PET-OMat-S (machine-learned potential) run on CuNi4AlSe8 (F-43m) finished: isotropic shear modulus μ (Hill approximation) = 28.62 GPa, Hill Young's modulus EH = 76.72 GPa, single-crystal elastic constant C11 = 107.9 GPa, single-crystal elastic constant C12 = 66.13 GPa, single-crystal elastic constant C44 = 35.34 GPa
GGA-PBEsol run on alpha-Si3N4 (P31c), (10-10)-plane biaxial strain: -1.5% (remark: without LO-TO splitting) finished: highest-frequency Γ mode without LO–TO splitting = 1041 cm^-1; vs observed: unstrained Si3N4 (P31c): highest zone-centre phonon = 1034 cm⁻¹ (powder, Raman spectroscopy at room temperature)